Computed values

PBEsol predicts that monoclinic SnGe4Si in Cm (remark: without LO-TO splitting) has a highest optical phonon frequency at Γ of 376 cm-1.

PBEsol predicts that hexagonal Al2Sc(11-20) surface in P6/mmm (8.9 Å slab) has a surface energy of 1.41 J m⁻².

PBEsol+SOC gives tetragonal CoVSrP2(100) surface in I-4m2 (3.8 Å slab) a total magnetic moment per atom of 0.43 Bohr magnetons per atom.

SevenNet-0 (machine-learned potential) predicts that SrPt3Si2 in P63/mmc has a c44 of 21.36 GPa, a νH of 0.407, a vL (polycrystal) of 3.803 km/s, a transverse sound velocity vt of the polycrystalline aggregate of 1.503 km/s and an elastic-constant Debye temperature TD of 190.3 K.

PBEsol+DMFT gives a Mn_Co center in tetragonal NiCo2Ir in P4/mmm (25% Mn doping) a highest long-lived on-site d-electron moment in the paramagnetic (PM) phase of 3.144 μB and an instantaneous d-shell moment (maximum over sites) of 3.408 μB.

PBEsol predicts that the (11-20) surface of Hf2Ti2C3N in R-3m (6.3 Å film) has a surface energy of 3.42 J m⁻².

PBEsol+DMFT gives a Hf_V center in triclinic VBiMnO5 in P1 (1 out of 4) a highest long-lived on-site d-electron moment in the paramagnetic (PM) phase of 4.821 μB and an instantaneous d-shell moment (maximum over sites) of 4.840 μB.

HSE06 predicts that tetragonal RhZrMg2(110) surface in P4mm (6.9 Å slab) has a calculated band gap of 0.00 eV.

HSE06+D3 gives MgS2C2O6F6 in R-3 (remark: doubtful) a hole effective mass mh* harmonically averaged over directions of 8.585 m₀.

HISS predicts that a Br_Se center in tetragonal V2Se in P4/nmm (1 out of 8) has an average DOS within approximately ±0.4 eV of the Fermi level of 0.537 states/eV per atom.

HSEsol gives a nanosheet of monoclinic CuAsF5 in C2/c (1-layer) (remark: not the ground state) a maximum site-projected spin moment of 0.819 μB.

HSEsol predicts that Cd substituting for Y (next to 1 Sn and 5 Te) in Y4SnTe4 in C2/m (12.5% Cd) has an average DOS within approximately ±0.4 eV of the Fermi level of 0.166 states/eV per atom.

PBEsol gives a neutral In vacancy (site 1 of 4) in In2AlAsSb2 in Pm (24-atom cell) a calculated energy of the lowest unoccupied state relative to the highest occupied state of 0.000 eV.

HSE06 gives orthorhombic strontium trisulfide(100) surface in Aea2 (16.9 Å slab) a surface energy of 0.27 J m⁻².

PBEsol predicts that Heusler InCu2Ho(110) surface (9.2 Å slab) has a vacuum work function of 3.34 eV.

r2SCAN+rVV10 predicts that hexagonal FeBaO3 has an average DOS within approximately ±0.4 eV of the Fermi level of 0.233 states/eV per atom, a spin polarisation of the electronic states near the Fermi level of -90.66 % and a maximum site-projected spin moment of 3.767 μB.

HISS gives a Sc_Zr center (next to 12 Al and 4 Zr) in rhombohedral Al8Zr3Y in R3m (1 out of 12) an average DOS within approximately ±0.4 eV of the Fermi level of 0.292 states/eV per atom.

rVV10 predicts that monoclinic VTeSe4 in C2/m has a ΔHf of -0.26 eV per atom.

rVV10 gives a nanosheet of hexagonal niobium ditelluride in P-6m2 (layer count 3) a calculated band gap of 0.00 eV. In the lab, bulk NbTe2 (C2/m) shows a band gap of 0 eV (a metal, no gap).

HSE06 gives a Fe_Pd center (11-fold site) in trigonal palladium silicide in P31m (1 out of 18) an average DOS within approximately ±0.4 eV of the Fermi level of 0.160 states/eV per atom, a spin polarisation of the electronic states near the Fermi level of -13.48 %, a net magnetic moment of the simulation cell (spin only) of 2.818 μB and a maximum site-projected spin moment of 2.965 μB.

PBEsol predicts that monoclinic Ni3Pt4Fe2 in C2/m has an atomic volume of 12.8 Å3/atom.

HISS gives orthorhombic ZnMg2S2Se(100) surface in Cmc21 (11.9 Å slab) an electron affinity (EA) of 2.67 eV.

r2SCAN gives trigonal TaZr2C2N(11-20) surface in P3m1 (8.1 Å slab) a surface energy of 3.08 J m⁻².

HSE06 predicts that a neutral B interstitial in BaBAsO5 in P3121 (24-atom cell) has a calculated maximum gap around the Fermi energy of 2.318 eV, a calculated energy of the lowest unoccupied state relative to the highest occupied state of 2.082 eV, a net magnetic moment of the simulation cell (spin only) of 1 μB and a maximum site-projected spin moment of 0.159 μB.

HSE06 gives Ga substituting for In in AgInTe2 in P-4m2 (1 in 8) a calculated maximum gap around the Fermi energy of 0.738 eV and a calculated energy of the lowest unoccupied state relative to the highest occupied state of 0.738 eV. In experiments on undoped AgInTe2 (I-42d), the band gap is 1.04 eV.

MACE-MPA-0 (machine-learned potential) gives monoclinic MnSn2Te4 in C2/m an atomic volume of 30.9 Å3/atom.

r2SCAN+SOC predicts that tetragonal InPtRhHf in I-4m2 has a calculated band gap of 0.00 eV.

HSE03 gives a neutral Mg vacancy (site 3 of 5) in Mg15Si in P-6m2 (48-atom cell) (remark: doubtful) an average DOS within approximately ±0.4 eV of the Fermi level of 0.356 states/eV per atom.

rVV10 gives rhombohedral HfSc2Mg(10-10) surface in R-3m (5.5 Å slab) a vacuum work function of 3.67 eV.

r2SCAN gives rhombohedral Ni2PtCo2 in R-3m an a of 2.580 Å, a unit-cell parameter c of 30.97 Å, a crystal density of 12.01 g/cm³, an average nearest-neighbor distance ⟨dNN⟩ of 2.479 Å and a shortest interatomic distance of 2.454 Å.

LDA predicts that orthorhombic MgCa7C16 in Fmmm (remark: doubtful: it includes the strain energy of another functional's geometry) has an energy relative to the composition-weighted average of MgC2 and CaC2 in their P42/mnm forms of 4.798 meV/atom.

HSE12s predicts that a neutral H interstitial in Zr4GeSi in P4/mcc (24-atom cell) has an average DOS within approximately ±0.4 eV of the Fermi level of 0.369 states/eV per atom.